First-principles data

Q: What does r2SCAN give for fluorite-type AuIn$_2$ (+0.8% biaxial strain in the (001) plane)?
A: The density of states within about 0.2 eV of the Fermi level is 0.332 states/eV per atom, the mean Fermi velocity is 12.06 10⁵ m/s, the energy relative to the unstrained cell is 0.199 meV/atom and the mean in-plane stress, positive in tension is 0.454 GPa.

Task: estimate the revPBE result for TaMo$_3$ [P4/mmm, no. 123] (remark: doubtful).
Answer: density of states within about 0.2 eV of the Fermi level 0.512 states/eV per atom

Task: estimate the PBE result for CaSi$_2$Ge$_2$ [P$\bar{3}$m1, no. 164].
Answer: density of states within about 0.2 eV of the Fermi level 0.260 states/eV per atom

Task: estimate the LDA result for ZrSi2 [Cmcm].
Answer: density of states within about 0.2 eV of the Fermi level 0.223 states/eV per atom

Task: estimate the LDA (VWN) result for TaHfC$_2$ [R$\bar{3}$m, no. 166].
Answer: density of states within about 0.2 eV of the Fermi level 0.278 states/eV per atom and mean Fermi velocity 7.398 10⁵ m/s

Task: estimate the PW91 result for TiCuAl$_2$ [P4/mmm, no. 123].
Answer: density of states within about 0.2 eV of the Fermi level 0.468 states/eV per atom and mean Fermi velocity 4.548 10⁵ m/s

Task: estimate the WC+SOC result for ZrTaC$_2$ [R$\bar{3}$m, no. 166].
Answer: density of states within about 0.2 eV of the Fermi level 0.288 states/eV per atom and mean Fermi velocity 7.158 10⁵ m/s

Q: What does PBEsol give for C15 YPt$_2$?
A: The density of states within about 0.2 eV of the Fermi level is 0.564 states/eV per atom, the Drude plasma energy (mean over directions) is 3.725 eV and the resistivity times mean free path, ρλ (mean over directions) is 16.86 10⁻¹⁶ Ω m².

Task: estimate the PBEsol result for tungsten phosphide [P$\bar{6}$m2, no. 187].
Answer: density of states within about 0.2 eV of the Fermi level 0.379 states/eV per atom, mean Fermi velocity 6.871 10⁵ m/s, shear modulus (Hill average) 150.4 GPa, Young's modulus (Hill average) 378.2 GPa, elastic constant C11 391.4 GPa and elastic constant C12 147.4 GPa

Q: What does PBE give for indium [I4/mmm, no. 139] (+1% biaxial strain in the (110) plane)?
A: The density of states within about 0.2 eV of the Fermi level is 0.433 states/eV per atom, the mean Fermi velocity is 15.36 10⁵ m/s, the Drude plasma energy (mean over directions) is 10.65 eV, the resistivity times mean free path, ρλ (mean over directions) is 7.057 10⁻¹⁶ Ω m² and the mean in-plane stress, positive in tension is 0.502 GPa.
In experiments on unstrained In (I4/mmm), the plasma energy is 10.9 eV (unrestricted Drude plus two-Lorentz fit).

Q: What does r2SCAN give for Hf$_2$TaC$_2$N [P$\bar{3}$m1, no. 164]?
A: The density of states within about 0.2 eV of the Fermi level is 0.231 states/eV per atom.

Task: estimate the PBEsol result for Hf$_2$Ge [I4/mcm, no. 140] (-1.2% biaxial strain in the (001) plane) (remark: doubtful: the k-mesh, or the interpolation on it, may be too coarse).
Answer: density of states within about 0.2 eV of the Fermi level 0.422 states/eV per atom

Q: What does r2SCAN give for Pt5AlP [P4/mmm] (on the lattice of Pt5InP)?
A: The density of states within about 0.2 eV of the Fermi level is 0.162 states/eV per atom.

Task: estimate the PBEsol result for YPt$_3$ [Pm$\bar{3}$m, no. 221] (on the lattice of ScPt3).
Answer: density of states within about 0.2 eV of the Fermi level 0.606 states/eV per atom, mean Fermi velocity 4.470 10⁵ m/s, Drude plasma energy (mean over directions) 5.330 eV and resistivity times mean free path, ρλ (mean over directions) 9.744 10⁻¹⁶ Ω m²

Q: What does PBEsol give for D022 vanadium trialuminide (at 12 GPa) (remark: doubtful)?
A: The density of states within about 0.2 eV of the Fermi level is 0.179 states/eV per atom.

Q: What does PBE give for HfRuN [P3m1, no. 156]?
A: The density of states within about 0.2 eV of the Fermi level is 0.672 states/eV per atom and the mean Fermi velocity is 3.715 10⁵ m/s.